DFT results

Within PBEsol+D3(BJ), NaH2N in P-421m, no. 113 (-0.5% biaxial strain in the (001) plane) is found to have an E(ε) − E(0) of 0.099 meV per atom and an average in-plane stress (tensile positive) of -0.362 GPa. Within PET-OMat-S (machine-learned potential), Na2HgBr2I2 in P1 (remark: without LO-TO splitting) is found to have a maximum zone-center phonon frequency (no LO-TO splitting) of 170 cm^-1. ZrPdSi in F-43m was studied in GGA-PBEsol (remark: without LO-TO splitting), where its maximum zone-center phonon frequency (no LO-TO splitting) equals 268 cm^-1. Within GGA-PBEsol, Ba4CaTe5 in R-3m, no. 166 is found to have a bulk modulus B_0 of 34 GPa. strontium pyrotantalate in Cmcm, no. 63 (at 20 GPa) was studied in HISS+SOC, where its theoretical bandgap energy equals 4.64 eV. Experimentally, Sr2Ta2O7 (Cmcm) at ambient pressure has a band gap of 4.55 eV (powder). In2Ga3As4Sb in R3m was studied in optB88-vdW (remark: doubtful: it includes the strain energy of another functional's geometry), where its formation enthalpy equals -0.19 eV atom⁻¹. Hg3PtSn8 in Pm-3m, no. 221 was studied in GGA-PBEsol, where its lowest Γ-point phonon frequency excluding acoustic modes (imaginary reported as negative) equals 32.55 cm^-1. Within rSCAN, In2Al2P3As in P-4m2, no. 115 is found to have a theoretical bandgap energy of 1.53 eV. Within PET-OMat-S+D3(BJ) (machine-learned potential), Sb4O2S2TeSe in Cm, no. 8 (+1% uniaxial strain along [010]) (remark: without LO-TO splitting) is found to have a maximum zone-center phonon frequency (no LO-TO splitting) of 564 cm^-1. Within GLLB-SC, Sc2InN3 in Immm, no. 71 (at 10 GPa) is found to have a theoretical lowest direct bandgap of 3.253 eV. Within PET-OMAD-S (machine-learned potential), rhombohedral BiAlO3 in R3c is found to have a bulk modulus B_0 of 137 GPa. Ga2SeS in R3m, no. 160 (-1% uniaxial strain along [1-100]) was studied in HSE06+D3(BJ), where its theoretical lowest direct bandgap equals 2.169 eV, its E(ε) − E(0) equals 0.743 meV per atom and its uniaxial stress (tension positive) equals -1.075 GPa. CaSnO3 in R-3 (-1% biaxial strain in the (0001) plane) was studied in rMGGAC (remark: doubtful: the run may have ended in a false, metastable or unconverged electronic or spin state), where its theoretical bandgap energy equals 4.21 eV. Experimentally, unstrained CaSnO3 (R-3) has a band gap of 4.4 eV (powder, optical absorption). Pb4S2SeTe in P4mm, no. 99 was studied in SevenNet-0 (machine-learned potential), where its formation enthalpy equals -0.50 eV atom⁻¹. ScGa2N3 in Immm, no. 71 was studied in TM, where its volume per atom equals 10.2 A^3/atom. TaNb2Si2C5 in P3m1, no. 156 was studied in HSEsol, where its theoretical bandgap energy equals 0.00 eV.